Simulation summary

We ran SevenNet-0 (machine-learned potential) on zinc-blende CuBr and found that its longitudinal sound velocity vl (polycrystalline) is 3.521 km/s, its polycrystalline shear wave velocity is 1.257 km/s and its Debye temperature ΘD from the average sound velocity is 149.2 K. Measurements on it find a longitudinal speed of sound of 3.33 km/s (single crystal, low temperature, resonant Brillouin scattering) and a Debye temperature of 207 K (300 K). When W2SSe3 [P3m1] (-0.75% uniaxial strain parallel to [1-100]) is calculated with r²SCAN+rVV10, the average volume per atom is 20 Å3/atom. We ran GGA-PBEsol on GaAl3N4 [P3m1] (ε_biax = +3% in the (0001) plane) and found that its low-frequency dielectric constant is 10. When gamma-InSe [R3m] (+3% uniaxial strain parallel to [0001]) is calculated with PBE+D3(BJ), the cell length a is 4.022 Å, the lattice parameter c is 25.65 Å, the crystallographic density Dx is 5.372 g/cc, the average nearest-neighbor distance is 2.661 Å, the minimum first-shell distance around Se is 2.661 Å and the longest Se–neighbour distance in the first coordination sphere is 2.662 Å. In the lab, unstrained InSe (rhombohedral, R3m) shows a density of 5.53 g/cm³. In the lab, unstrained InSe (γ-3R, R3m) shows a = 4, c = 24.946 Å (single crystal). When SiC [Cm] is calculated with Tersoff (force field), the average volume per atom is 12 Å3/atom. As measured, SiC (R3m) has a volume of 10.36 Å³/atom (diffraction). When 3R-CuInO2 (ε_biax = +0.8% in the (11-20) plane) is calculated with GGA-PBEsol, the average volume per atom is 14 Å3/atom. Experiment gives unstrained CuInO2 (R-3m) a volume of 13.60 Å³/atom (diffraction). We ran HSE06@PBE on Na2WO4 [Fd-3m] (+1.6% biaxial strain in the (001) plane) and found that its calculated bandgap is 6.4 eV. We ran EAM (force field) on W2Ni [Fm-3m] and found that its bulk modulus is 194 GPa. We ran GGA-PBE on In3PAs2 [P3m1] (ε_biax = +1.5% in the (0001) plane) and found that its cell length a is 4.376 Å, its lattice parameter c is 10.47 Å, its crystallographic density Dx is 5.023 g/cc, its average nearest-neighbor distance is 2.638 Å, its minimum first-shell distance around P is 2.585 Å and its longest P–neighbour distance in the first coordination sphere is 2.643 Å. We ran GGA-PBE on Sn2GeSeTe2 [P3m1] (remark: doubtful) and found that its direction-averaged hole mass mh (harmonic mean) is 0.150 m_e. We ran GGA-PBEsol on InAl2N3 [Cmc2_1] and found that its average volume per atom is 12 Å3/atom. We ran r²SCAN+D3(BJ) on bcc Li and found that its D(E) averaged from about 0.2 eV below to about 0.2 eV above EF is 0.435 states/eV per atom, its average Fermi velocity is 9.265 10⁵ m/s, its modulus of rigidity (Hill average) is 4.35 GPa, its VRH-averaged elastic modulus E is 11.81 GPa, its elastic constant C11 is 15.06 GPa and its elastic constant C12 is 13.39 GPa. As measured, it has a shear modulus of 4.23 GPa (bcc), a Young's modulus of 11.7 GPa (bcc), a C11 of 13.5 GPa (cubic, single crystal, 298 K, adiabatic) and a C12 of 11.4 GPa (bcc, 298 K). We ran GGA-PBEsol on HfSiC2 [P6_3mc] (under an applied pressure of 7.5 GPa) and found that its ΔV/V0 is -3.916 %. When GeSiN2O [P2_1] (ε_biax = +0.75% in the (100) plane) is calculated with HSE06@PBE, the calculated direct band gap is 5.069 eV. We ran GGA-PBE on Pb2TiTaO6 [P4/mmm] (remark: doubtful) and found that its net magnetic moment μ is 0.0 μ_B/atom. We ran GGA-PBEsol on Co3IrSi8 [C2/m] and found that its mean bond length between the Ir site and its 8 nearest neighbours is 2.439 Å. We ran PBE+D3(BJ) on NbMo2ReS8 [P-6m2] ((0001)-plane biaxial strain: -1.5%, cell clamped out of plane) and found that its D(E) averaged from about 0.4 eV below to about 0.4 eV above EF is 0.399 states/eV per atom, its spin polarisation of the electronic states near the Fermi level is 10.10 %, its largest local spin magnetic moment μ_spin is 0.385 Bohr magnetons, its total energy per atom referenced to zero strain is 6.157 meV/atom and its mean biaxial stress (tension positive) is -3.393 GPa. We ran DFT-LDA on ScCd2 [Fd-3m] (on the lattice of ScAl2) and found that its D(E) averaged from about 0.2 eV below to about 0.2 eV above EF is 1.104 states/eV per atom. We ran PBE+U on Eu12Co6Sn [Im-3] and found that its largest local spin magnetic moment μ_spin is 6.840 Bohr magnetons. When HfGeO4 [Cmmm] is calculated with r²SCAN+D3(BJ), the direction-averaged hole mass mh (harmonic mean) is 1.713 m_e, the modulus of rigidity (Hill average) is 124.3 GPa, the VRH-averaged elastic modulus E is 318.3 GPa, the Poisson's ratio (Hill) is 0.281 and the longitudinal sound velocity vl (polycrystalline) is 7.133 km/s. We ran r²SCAN+rVV10 on WMoTeSe3 [P1] (+2% uniaxial strain parallel to [001]) and found that its direction-averaged hole mass mh (harmonic mean) is 0.959 m_e, its total energy per atom referenced to zero strain is 4.386 meV/atom and its uniaxial stress (tension positive) is 3.128 GPa. When TaPt3 [Pmmn] (ε_biax = -3% in the (001) plane) is calculated with LDA (VWN), the D(E) averaged from about 0.2 eV below to about 0.2 eV above EF is 0.571 states/eV per atom. When MnFeCoNi5 [Pmm2] (ε_biax = +1% in the (001) plane) is calculated with MACE-MPA-0 (machine-learned potential), the average volume per atom is 11 Å3/atom. When Na2Li3MnO4 [Aea2] is calculated with PBE+U, the cell length a is 4.930 Å, the lattice parameter b is 9.290 Å and the lattice parameter c is 10.41 Å. When Zr3Si3N8 [R3] is calculated with GGA-PBE, the CBM effective mass is 1.04 m_e. When MgZnSe2 [R-3m] is calculated with PET-OMat-S (machine-learned potential), the ΔHf is -0.8 eV/atom. We ran EAM (force field) on WMo [Cmmm] (+1.5% uniaxial strain parallel to [001]) and found that its total energy per atom referenced to zero strain is 4.013 meV/atom and its uniaxial stress (tension positive) is 5.425 GPa. We ran GFN1-xTB (tight binding) on rutile TiO2 [P4_2/mnm] (ε_biax = +0.75% in the (001) plane) and found that its CBM effective mass is 1.17 m_e. Measurements on unstrained TiO2 (anatase, I41/amd) find an electron mass of 1 m_e (approximate). When WNb2C3 [P-3m1] (under an applied pressure of 2.5 GPa) is calculated with GGA-PBE, the ΔV/V0 is -0.764 %. We ran GGA-PBEsol on Al2PAs [P3m1] (-4.5% biaxial strain in the (11-20) plane, other dimensions held) and found that its average nearest-neighbor distance is 2.323 Å, its minimum first-shell distance around P is 2.301 Å and its longest P–neighbour distance in the first coordination sphere is 2.331 Å. When AgSbTe2 [P4/mmm] is calculated with MACE-MPA-0 (machine-learned potential), the ΔHf is -0.1 eV/atom. When AgSbTe2 (Fm-3m) is measured, the formation enthalpy is -44.5 kJ/mol (298 K, EMF). We ran GGA-PBEsol on Heusler Ru2FeSn and found that its net magnetic moment μ is 1.0 μ_B/atom. Experimentally, Ru2FeSn (Fm-3m) has a saturation moment per atom of 0.825 μB (Heusler, 77 K, in a field of 7 kOe).